At the rev-vdW-DF2 level, HfZr2SeSTe4 (Cm) shows a cell volume per atom of 28 Å3/atom.

According to PBEsol, tetragonal In2SiS (P-4m2) has a cell volume per atom of 27 Å3/atom.

At the PET-OMat-S (machine-learned potential) level, tetragonal W2RuPt (I4/mmm) shows a cell volume per atom of 15 Å3/atom.

According to r2SCAN, tetragonal La2PdO2 (I4/mmm) has a cell volume per atom of 21 Å3/atom.

At the r2SCAN level, orthorhombic Bi2Se2Te (Immm) shows a cell volume per atom of 35 Å3/atom. As measured, Bi2Se2Te (R-3m) has a volume of 29.43 Å³/atom (diffraction).

According to PBEsol, HfZrMoZn (P4mm) has a cell volume per atom of 18 Å3/atom.

According to r2SCAN, Ti2NbWCo2 (I4/mmm) has a cell volume per atom of 14 Å3/atom.

At the r2SCAN level, monoclinic tungsten dioxide (P21/c) shows a cell volume per atom of 10 Å3/atom. In the lab, WO2 (P21/c) shows a volume of 11.09 Å³/atom (diffraction).

At the PBEsol level, wurtzite-derived magnesium germanium nitride shows a cell volume per atom of 12 Å3/atom.

At the HSE06 level, orthorhombic Hf3Ru4Al (Pmmm) shows a cell volume per atom of 16 Å3/atom.

At the r2SCAN level, Mg3Si2 (P43212) shows a cell volume per atom of 19 Å3/atom.

At the SOGGA11 level, rhombohedral trimanganese silicide (R-3m) shows a cell volume per atom of 12 Å3/atom. Measurements on Mn3Si (Fm-3m) find a volume of 11.71 Å³/atom (diffraction).

At the r2SCAN level, hexagonal YPd2Sn (P63/mmc) shows a cell volume per atom of 20 Å3/atom. Experiment gives YPd2Sn (Fm-3m) a volume of 18.81 Å³/atom (diffraction).

At the PBEsol level, orthorhombic TiPtGe2 (Pmc21) shows a cell volume per atom of 16 Å3/atom.

At the r2SCAN level, cubic Y4Sb3Bi (Pm-3m) shows a cell volume per atom of 30 Å3/atom.

At the r2SCAN level, rhombohedral Ba2Pt6AlP (R-3m) shows a cell volume per atom of 21 Å3/atom.

At the r2SCAN level, tetragonal Cs2Cd2Br5Cl (I4/mmm) shows a cell volume per atom of 33 Å3/atom.

According to HSE06+D3, AuAsS (Pca21) has a cell volume per atom of 22 Å3/atom.

At the PBEsol level, LaLuO3 (P63/mmc) shows a cell volume per atom of 16 Å3/atom.

At the r²SCAN+rVV10 level, monoclinic Tl2TeCl2Br4 (C2/m) shows a cell volume per atom of 31 Å3/atom.

According to PET-OMat-S (machine-learned potential), monoclinic W6Mo3Cr3C2N10 (Cm) has a cell volume per atom of 10 Å3/atom.

According to PET-OMat-S (machine-learned potential), tetragonal W8Cr (I4/mmm) has a cell volume per atom of 16 Å3/atom.

According to r²SCAN+D3(BJ)-ATM, orthorhombic Sr4Cu4BiSb3 (Imm2) has a cell volume per atom of 26 Å3/atom.

According to PET-OMat-S (machine-learned potential), NiCu2Zn3 (P4/mmm) has a cell volume per atom of 13 Å3/atom.

According to r2SCAN, orthorhombic MgZnTe2 (Pmn21) has a cell volume per atom of 31 Å3/atom.

According to PBEsol, tetragonal CaZrP (P4/nmm) has a cell volume per atom of 21 Å3/atom.

At the MACE-MPA-0 (machine-learned potential) level, tetragonal Pt8Cu3Ag (P-4m2) shows a cell volume per atom of 17 Å3/atom.

At the PBEsol level, orthorhombic Cs2Rb2Na8AsP3 (Fmm2) shows a cell volume per atom of 31 Å3/atom.

According to PBEsol, ZrRhSb (F-43m) has a cell volume per atom of 20 Å3/atom.

According to MACE-MPA-0 (machine-learned potential), orthorhombic sodium peroxide (Immm) has a cell volume per atom of 14 Å3/atom. Experiment gives NaO (P-62m) a volume of 12.40 Å³/atom (diffraction).

According to HSE06, monoclinic InSbNb2O8 (C2) has a cell volume per atom of 12 Å3/atom.

According to PBEsol, orthorhombic NiSbO2 (C2221) has a cell volume per atom of 13 Å3/atom.